| formula | symmetry | method | volume [Å³/atom] | observed |
|---|---|---|---|---|
| rhombohedral HoCsS2 | R-3m, #166 | r²SCAN+rVV10 | 28.2 | - |
| tetragonal ZnCoBaP | P4/nmm, #129 | r²SCAN+rVV10 | 21.4 | - |
| rhombohedral CaC2 | R-3m, #166 | r²SCAN | 16.9 | CaC2 (P-1): volume 16.32 Å³/atom (diffraction) |
| MnRh8Pt2 | C2/m | r²SCAN | 14.0 | - |
| triclinic C7H10Al3FNO12P3 | P-1, #2 | r²SCAN+rVV10 | 10.4 | volume 10.44 Å³/atom (150 K, diffraction) |
| monoclinic NpNa2Cs2Te4 | C2/m, #12 | r²SCAN+rVV10 | 38.2 | - |
| ScMg2 | C2/m | r²SCAN | 23.4 | - |
| BiSbSeBr | R-3m | r²SCAN+rVV10 | 32.5 | - |
| monoclinic C2H20GaNO14S2 | P2_1, #4 | r²SCAN+rVV10 | 8.8 | - |
| tetragonal ScY4Se5 | I4/mmm, #139 | r²SCAN | 23.2 | - |
| Na3BiNp2Se6 | C2/m | r²SCAN+rVV10 | 26.6 | - |
| tetragonal In3AgPt4Ba2 | P-4m2, #115 | r²SCAN | 24.1 | - |